Y<sub>2</sub>CrFe<sub>3</sub>Co<sub>2</sub>C<sub>2</sub> (Fmmm) was studied in HSE06 (remark: doubtful: the cell isn't fully relaxed), where its calculated electronic band gap equals 0.00 eV.
Au3Ag3Ga (P63/m) was studied in MS-B86bl, where its density of states N(E) averaged over approximately E<sub>F</sub> ± 0.4 eV equals 0.278 states/eV per atom.
Within PBEsol+DMFT, Ir substituting for Co in CaCoNiGe2 (I-4m2) (1 in 5) is found to have a largest paramagnetic-state d-shell local moment at long times of 0.359 Bohr magnetons and a largest instantaneous d-shell magnetic moment of 1.417 Bohr magnetons.
Within HISS, a (110) slab of MgZr<sub>2</sub>Ti (P4/mmm) (4.3 Å slab) (remark: doubtful) is found to have a density of states N(E) averaged over approximately E<sub>F</sub> ± 0.2 eV of 0.811 states/eV per atom.
The (010) surface of La3In2Ga2 (C2/m) (10.4 Å film) was studied in optB88-vdW, where its density of states N(E) averaged over approximately E<sub>F</sub> ± 0.2 eV equals 0.973 states/eV per atom.
A (0001) slab of bismuth trifluoride (P-3c1) (10.7 Å slab) was studied in r²SCAN, where its surface energy per unit area equals 0.37 J/m2.
Within r²SCAN, Fe substituting for Zn in Ag2ZnI4 (Pmn21) (1 in 4) is found to have a net spin magnetization integrated over the cell of 4 Bohr magnetons and a largest local magnetic moment (spin contribution) of 3.506 Bohr magnetons.
Within GGA-PBEsol, a neutral Te-on-Se antisite in a sheet of W2SeTe3 (36-atom cell, from the pure elements) is found to have an energy of formation of 0.67 eV.
Co<sub>3</sub>NiSe<sub>4</sub>S<sub>4</sub> (C2/m) was studied in HSE06 (remark: doubtful: it includes the strain energy of another functional's geometry), where its heat of formation equals -0.28 eV/atom.
Within GGA-PBEsol, Va<sub>C</sub><sup>×</sup> (site 5 of 6) in Nb<sub>3</sub>WV<sub>2</sub>C<sub>6</sub> (Pm) (24-atom supercell) is found to have a density of states N(E) averaged over approximately E<sub>F</sub> ± 0.4 eV of 0.415 states/eV per atom.
Within r²SCAN+rVV10, Vac<sub>Lu</sub><sup>×</sup> in Lu<sub>2</sub>GeSiO<sub>7</sub> (Cm) (33-atom supercell) is found to have a net spin magnetization integrated over the cell of 3 Bohr magnetons and a largest local magnetic moment (spin contribution) of 0.600 Bohr magnetons.
Ta<sub>W</sub> (site 2 of 2) in ordered W<sub>0.75</sub>Mo<sub>0.25</sub>O<sub>3</sub> (Pmm2) (on 1 of 6 sublattice sites) was studied in PET-OMAD-S (machine-learned potential), where its ΔE<sub>sub</sub> equals -0.93 eV.
A (11-20) film of ordered InP<sub>0.75</sub>Sb<sub>0.25</sub> (≈11-Å-thick layer, film plane {110} in the underlying cubic frame, outermost Sb exchanged for As) was studied in r²SCAN, where its calculated electronic band gap equals 1.08 eV.
Within HSE03, CeNi<sub>9</sub>Si<sub>2</sub> (I4<sub>1</sub>/amd) is found to have a density of states N(E) averaged over approximately E<sub>F</sub> ± 0.4 eV of 0.580 states/eV per atom.
Ti<sub>2</sub>MnFe (Fm-3m) was studied in r²SCAN+rVV10, where its density of states N(E) averaged over approximately E<sub>F</sub> ± 0.4 eV equals 0.719 states/eV per atom, its spin polarization around the Fermi energy equals -62.02 % and its largest local magnetic moment (spin contribution) equals 0.943 Bohr magnetons.
Within GGA-PBEsol, Vac<sub>Te</sub><sup>×</sup> in HfPTe (C2/m) (30-atom simulation cell, with respect to the elemental phases) is found to have an energy of formation of 2.88 eV.
In experiments on CrPS4 (C2/m), the ordered moment is 2.8 μB (for Cr, 3 K, neutron powder diffraction). chromium thiophosphate (C2/m) was studied in HSE06, where its largest local magnetic moment (spin contribution) equals 3.011 Bohr magnetons.
Within WC, NaLiTeF<sub>6</sub> (P312) (remark: doubtful: the cell is unstable against strain in DFT) is found to have an arithmetic mean of the Voigt and Reuss shear moduli of 14.82 GPa, an aggregate Young's modulus Y (VRH) of 39.00 GPa, an elastic stiffness c11 of 69.27 GPa, an elastic stiffness c12 of 31.90 GPa, an elastic stiffness c13 of 22.40 GPa and an elastic stiffness c33 of 41.25 GPa.
ScGa<sub>3</sub>Al<sub>2</sub>N<sub>6</sub> (P-4m2) was studied in HSE06, where its lattice parameter a equals 3.195 angstrom and its unit cell dimension c equals 13.53 angstrom.
Within r²SCAN, a (11-20) slab of TiNbCAs (P-6m2) (4.9 Å slab) is found to have a vacuum work function of 4.17 eV.
A (010) slab of Rh<sub>5</sub>Cu (C2/m) (7.5 Å slab) was studied in WC, where its vacuum work function equals 4.99 eV.
A (11-20) slab of YRhAl<sub>4</sub>Ge<sub>2</sub> (R-3m) (4.1 Å slab) was studied in optB88-vdW, where its density of states N(E) averaged over approximately E<sub>F</sub> ± 0.2 eV equals 0.310 states/eV per atom.
A sheet of zirconium monochloride (P-3m1) (2 layers thick) was studied in HSE06+D3(BJ), where its calculated electronic band gap equals 0.00 eV.
A (10-10) slab of RuRh<sub>2</sub>Ga<sub>3</sub> (P-3m1) (3.7 Å slab) was studied in HSE06 (remark: doubtful: it includes the strain energy of another functional's geometry), where its surface energy per unit area equals 2.18 J/m2.
Al<sub>Ni</sub> in NiHfP<sub>2</sub> (P4/nmm) (on 1 of 8 sublattice sites) was studied in GGA-PBEsol (remark: doubtful), where its ΔE<sub>sub</sub> equals 0.85 eV.
Within optPBE-vdW, the (11-20) surface of Ti4SiC2Sb (P-6m2) (4.7 Å film) is found to have a density of states N(E) averaged over approximately E<sub>F</sub> ± 0.2 eV of 0.666 states/eV per atom.
Li2UN2 (P-3m1) was studied in HSE06, where its largest local magnetic moment (spin contribution) equals 1.613 Bohr magnetons.
Within r²SCAN, IrPt<sub>2</sub>NiAl<sub>4</sub> (Fmm2) is found to have a V/N of 13.6 Å³ per atom.
Bi substituting for Al in RuAl2 (I4/mmm) (1 in 18) was studied in r²SCAN (remark: doubtful: two programs disagree under PBEsol), where its ΔE<sub>sub</sub> equals 3.94 eV.
Within HSE06, a neutral Ti vacancy in TiTaNbIr (F-43m) (32-atom cell, from the pure elements) (remark: doubtful: it includes the strain energy of another functional's geometry) is found to have an energy of formation of 3.94 eV.
A (100) slab of Y<sub>2</sub>MnAsO<sub>8</sub> (I-4m2) (3.5 Å slab) was studied in r²SCAN+rVV10, where its valence band maximum below the vacuum level equals 5.94 eV.
Within GGA-PBEsol, the (010) surface of PbSnSTe (Cm) (10.7 Å film) is found to have a surface energy per unit area of 0.38 J/m2.